UPtGa in P6̄2m, No. 189; SevenNet-l3i5 (machine-learned potential); average volume per atom: 19.7 Å³ per atom
C₆H₁₈AlCl₃N₂ in Pnma, No. 62, -1% [100] uniaxial strain; rVV10; average volume per atom: 9.8 Å³ per atom [experimental value: unstrained C6H18AlCl3N2 (Pnma): volume 10.38 Å³/atom (203 K, diffraction)]
CoAgCu₂ in P2/m, No. 10; DFT (LDA); average volume per atom: 12.1 Å³ per atom
Pt₃Ni₄ in R3, No. 146; r2SCAN+rVV10; average volume per atom: 12.7 Å³ per atom
NbMoSi₂C₄ in P3m1, No. 156; DFT-PBEsol; average volume per atom: 11.8 Å³ per atom
Ag₃Ge in Pmmn, No. 59; DFT-PBEsol; average volume per atom: 16.8 Å³ per atom
Ti₄N₃SO in Cm, No. 8; DFT-PBEsol; average volume per atom: 11.4 Å³ per atom
ZnCd₄S₄Se in P1, No. 1, -1% [010] uniaxial strain; Stillinger-Weber (force field); average volume per atom: 24.2 Å³ per atom
PbHgSe2 in Amm2; rev-vdW-DF2; average volume per atom: 26.4 Å³ per atom
Pb3CdS2Se2 in R-3m; MACE-MPA-0 (machine-learned potential); average volume per atom: 26.8 Å³ per atom
MoNi₄Cu in I422, No. 97; DFT-PBEsol; average volume per atom: 12.3 Å³ per atom
MoMn₂Al₅ in I4/mmm, No. 139, -4.5% [100] uniaxial strain; hybrid DFT (HSE06); average volume per atom: 14.6 Å³ per atom
Cd₅Mg₂Se₇ in R3m, No. 160; DFT (r2SCAN); average volume per atom: 28.1 Å³ per atom
Na4SnP2 in R-3m; DFT (r2SCAN); average volume per atom: 25.9 Å³ per atom
Pd₆NiBi in P4/mmm, No. 123, -2% [001] uniaxial strain; DFT (r2SCAN) (remark: doubtful); average volume per atom: 15.6 Å³ per atom
hexagonal close-packed argon; rVV10 (remark: doubtful: two programs disagree under rVV10); average volume per atom: 34.6 Å³ per atom
Mg₃Cu₄Al in I4/mmm, No. 139; DFT (LDA); average volume per atom: 14.1 Å³ per atom
ReCr₈ in I4/mmm, No. 139; DFT (r2SCAN); average volume per atom: 11.7 Å³ per atom
NiSn₄ in P3₁21, No. 152; hybrid DFT (HSE06); average volume per atom: 22.7 Å³ per atom
tungsten(VI) oxide in P2₁/c, No. 14; AM05; average volume per atom: 13.9 Å³ per atom [experimental value: WO3 (P4/nmm): volume 13.83 Å³/atom (diffraction)]
Ni₃Cu₃Ga₂ in Pmmm, No. 47; MACE-MPA-0 (machine-learned potential); average volume per atom: 12.0 Å³ per atom
AgZn₂AlTe₄ in I4̄2m, No. 121; hybrid DFT (HSE06); average volume per atom: 29.9 Å³ per atom
Ga₄B₃As₇ in R3m, No. 160; DFT-PBEsol; average volume per atom: 18.7 Å³ per atom
yttrium hexaboride in Pm3̄m, No. 221, +2% [111] uniaxial strain; DFT (r2SCAN); average volume per atom: 9.8 Å³ per atom
C22H16N2 in P21/c, at 0.5 GPa; rVV10; average volume per atom: 9.5 Å³ per atom [experimental value: C22H16N2 (P21/c) at ambient pressure: volume 10.29 Å³/atom (120 K, diffraction)]
RuCuAl₄ in C2/m, No. 12, -3% [100] uniaxial strain; DFT (r2SCAN); average volume per atom: 13.7 Å³ per atom
TaNbN₂ in P3̄m1, No. 164; DFT-PBEsol; average volume per atom: 10.6 Å³ per atom
Al3GaN4 in P3m1; DFT-PBEsol; average volume per atom: 10.7 Å³ per atom
MgCr₅Se₈ in F4̄3m, No. 216; DFT (LDA); average volume per atom: 20.1 Å³ per atom
YHf₂Al₄ in I4/mmm, No. 139; DFT (r2SCAN); average volume per atom: 20.1 Å³ per atom
In5Ga3Se7S in P3m1, +2.4% biaxial strain in the (0001) plane; rev-vdW-DF2; average volume per atom: 28.5 Å³ per atom
ErP in Fm-3m, +1.2% biaxial strain in the (110) plane; DFT-PBEsol (remark: not the ground state); average volume per atom: 21.7 Å³ per atom